Simulation summary

According to PBE0@PBE, tetragonal BNO4 (I-4) has a calculated minimum direct band gap of 9.935 eV.
According to PBEsol, tetragonal NiAgRh2 (I4/mmm) has a N(E) within ~0.2 eV of EF of 1.459 states/eV per atom, an average vF of 2.950 10⁵ m/s, a spin polarization ratio near the Fermi energy of -0.31 %, a Voigt–Reuss–Hill shear modulus of 75.69 GPa, a Hill Young's modulus EH of 202.9 GPa and an elastic tensor component C11 of 281.9 GPa.
At the PBE level, cassiterite (tin dioxide) (at 3 GPa) shows a harmonic mean of the directional hole effective masses of 1.242 mₑ.
At the LDA level, α-Ta2C (P-3m1) (at 9 GPa) (remark: without LO-TO splitting) shows a top zone-centre optical mode of 700 1/cm.
According to PET-MAD-S 1.6+D3(BJ) (machine-learned potential), zincblende aluminum phosphide (+0.75% shear strain between [001] and [110]) has a ΔE vs. the undeformed cell of 0.256 meV atom⁻¹ and a shear component of the stress tensor of 0.511 GPa.
According to PBEsol, zincblende gallium antimonide (-2% biaxial strain in the (001) plane) has a calculated density of 5.711 g cm⁻³, an average nearest-neighbor distance of 2.625 Å, a smallest first-neighbour distance of gallium of 2.625 Å, a first-shell Ga bond distance (max.) of 2.625 Å and a strain perpendicular to the (001) plane of 1.718 %. Experimentally, unstrained GaSb (sphalerite, F-43m) has a density of 5.619 g/cm³.
At the r2SCAN level, rhombohedral SrHgO2 (R-3m) shows a length of lattice vector a of 3.840 Å, a cell parameter along the c axis of 19.18 Å, a calculated density of 6.514 g cm⁻³, an average nearest-neighbor distance of 2.119 Å, a smallest first-neighbour distance of strontium of 2.527 Å and a first-shell Sr bond distance (max.) of 2.527 Å.
At the SCAN level, hexagonal cesium peroxide (P6_3/mmc) shows a volume of 25.1 Å³/atom. In the lab, CsO (Immm) shows a volume of 26.11 Å³/atom (diffraction).